Calculated properties

According to PET-OMat-S (machine-learned potential), tetragonal Ba2 S4 Zr1 (I4/mmm) has a formation energy of -1.9 eV per atom. At the MACE-MPA-0 (machine-learned potential) level, trigonal O8 Ti3 Zr1 (P3m1) shows a formation energy of -3.2 eV per atom. At the MACE-MPA-0 (machine-learned potential) level, monoclinic Co1 Pd1 Si2 (P21) shows a formation energy of -0.4 eV per atom. At the GGA-PBE level, trigonal C4 Si2 Ta1 W1 (P3m1) shows a formation energy of 0.1 eV per atom. At the GGA-PBEsol level, TaNbO5 (P21/m) shows a formation energy of -2.8 eV per atom. According to PBE+D3, β-Si3N4 (P63/m) (started as P63) (remark: doubtful: it includes the strain energy of another functional's geometry) has a formation energy of -1.1 eV per atom. Experimentally, Si3N4 (P63/m) has a formation enthalpy of -828 kJ/mol, or -1.226 eV/atom (powder, 298.15 K, fluorine combustion calorimetry). According to SevenNet-0 (machine-learned potential), monoclinic Ge3 Sc2 Se3 Te3 (C2/m) has a formation energy of -0.7 eV per atom. According to SCAN, hexagonal WP (tungsten monophosphide) (P-6m2) has a formation energy of -0.3 eV per atom.